{"compound": "NbAs", "space_group": "I4₁md, no. 109", "system": "pressure: 2.5 GPa", "method": "PET-OMAD-S (machine-learned potential)", "bulk modulus B [GPa]": 166, "experiment": "NbAs (tetragonal, I41md): bulk modulus = 179.6 GPa (powder, 300 K, high-pressure XRD)"}
{"compound": "zinc-blende ZnSe", "space_group": "F4̄3m, no. 216", "system": "+1% equibiaxial strain in (111)", "method": "PBEsol", "bulk modulus B [GPa]": 62, "experiment": "unstrained ZnSe (zincblende, F-43m): bulk modulus = 62 GPa (ultrasonic)"}
{"compound": "ordered Na₀.₇₅Li₀.₂₅Br", "space_group": "Pm3̄m, no. 221", "method": "PET-OMAD-S (machine-learned potential)", "bulk modulus B [GPa]": 22}
{"compound": "HfAl₃", "space_group": "Fmmm, no. 69", "method": "PBEsol", "bulk modulus B [GPa]": 113}